Computed values

crystal & space group & system & experimental value & functional & remark & result \\
\hline
beta-cristobalite SiO2 & I-42d & - & SiO2 (P3221): volume = 12.55 Å³/atom (diffraction) & PET-OMat-S (machine-learned potential) & - & volume 15.6 Å^3/atom \\
SnGeSeTe & - & free-standing 2D crystal, -0.8% uniaxial strain along the shortest lattice vector & - & DFT-LDA & doubtful & EA 3.68 eV \\
Sn2GeSiO8 & Cmm2 & +3% biaxial strain in the (010) plane & - & DFT (PBEsol) & - & strain energy 30.87 meV/atom; mean in-plane stress σ_∥ (positive = tensile) 15.27 GPa \\
Ga4N3As & P3m1 & - & - & DFT (PBEsol) & - & ρ_calc 5.976 g/cm3; mean NN distance 2.011 Å; unit-cell parameter a 3.341 Å; lattice parameter c 11.38 Å; avg. 1NN shell distance (Ga site) 1.999 Å \\